Computed values

Q: What does DFT-PBE give for Zn2SnSiN4 (Pc)?
A: The unit cell dimension a is 5.314 Å, the unit cell dimension b is 6.604 Å, the lattice parameter c is 5.555 Å, the theoretical density is 5.684 g cm⁻³, the mean nearest-neighbour distance is 1.901 Å and the conventional unit cell angle β is 90.14 deg.

Task: estimate the DFT-PBE result for cubic Laves phase YCo2.
Answer: average volume per atom 15 Å3/atom
In experiments on YCo2 (Fd-3m), the volume is 15.65 Å³/atom (diffraction).

Q: What does DFT-PBE give for Ga2O3 (gallium(III) oxide) (R-3, #148) (keeping the Al2O3 lattice)?
A: The GH is 110.9 GPa, the Hill-averaged Young's modulus is 294.8 GPa, the elastic constant C11 is 520.3 GPa, the elastic constant C12 is 252.6 GPa and the elastic constant C13 is 187.6 GPa.
As measured, unstrained Ga2O3 (β, C2/m) has a shear modulus of 88 GPa (298 K, Voigt average of measured single-crystal stiffnesses) and a Young's modulus of 228 GPa (298 K, Voigt average of measured single-crystal stiffnesses).

Task: estimate the rSCAN result for HfTi2SiO8 (Pm).
Answer: me* 1.11 m_0

Q: What does DFT (LDA) give for CoO (R-3m)?
A: The D(E) averaged from about 0.4 eV below to about 0.4 eV above EF is 0.992 states/eV per atom and the highest spin magnetic moment among all atomic sites is 2.296 μB.
As measured, CoO (NaCl type, Fm-3m) has an ordered moment of 3.8 μB (for Co, extrapolated to 0 K).

Task: estimate the r2SCAN+D3(BJ)-ATM result for umangite (Cu3Se2) (biaxial ε∥ = -1%, (001) plane).
Answer: D(E) averaged from about 0.2 eV below to about 0.2 eV above EF 0.831 states/eV per atom

Task: estimate the DFT-PBEsol result for TaAg (P4/nmm, #129) (keeping the ZrAg lattice).
Answer: minimum optical phonon frequency ω_min at the Γ point (imaginary modes negative) 89.62 cm^-1

Q: What does DFT-PBEsol give for HfN (P63/mmc) (remark: without LO-TO splitting)?
A: The top zone-centre optical mode is 479 cm^-1.

Q: What does MACE-MPA-0 (machine-learned potential) give for ordered In0.5Al0.5N (Cm, #8) ((001) plane strained biaxially by +1.6%, remaining dimensions unchanged)?
A: The E_strained − E_unstrained is 6.468 meV atom⁻¹ and the avg. in-plane stress (+ = tension) is 4.771 GPa.

Task: estimate the DFT-PBEsol result for ordered Al0.5Ga0.5 (P4/mmm, #123) (external pressure of 8 GPa).
Answer: mean Fermi velocity ⟨vF⟩ 15.14 10⁵ m/s

Task: estimate the DFT (LDA) result for Li4MoO4 (I4/m, #87) (remark: doubtful: the k-mesh, or the interpolation on it, may be too coarse).
Answer: highest spin magnetic moment among all atomic sites 0.251 μB

Task: estimate the DFT-PBE result for ordered Ta0.25Nb0.75P (Pmm2, #25).
Answer: bulk modulus K 192 GPa

Q: What does revPBE give for alpha-scandium?
A: The average volume per atom is 25 Å3/atom.
When Sc (P63/mmc) is measured, the volume is 24.97 Å³/atom (diffraction).

Q: What does DFT-r2SCAN give for Pb2NiWO6 (lead nickel tungstate) (I4/m, #87)?
A: The magnetic moment per atom is 0.2 Bohr magnetons per atom.

Q: What does PET-OMAD-S+D3(BJ) (machine-learned potential) give for BiSbSeTe2 (Cm, #8)?
A: The total energy with respect to the C2/m configuration with 56% unlike-atom pairs is 0.931 meV atom⁻¹.

Q: What does DFT-PBEsol give for MgZn2O3 (C2/m) (-1.5% biaxial strain in the (001) plane)?
A: The unit cell dimension a is 15.38 Å, the unit cell dimension b is 2.966 Å, the lattice parameter c is 5.248 Å, the theoretical density is 5.956 g cm⁻³, the mean nearest-neighbour distance is 2.102 Å and the shortest O–neighbor distance in the first coordination shell is 2.091 Å.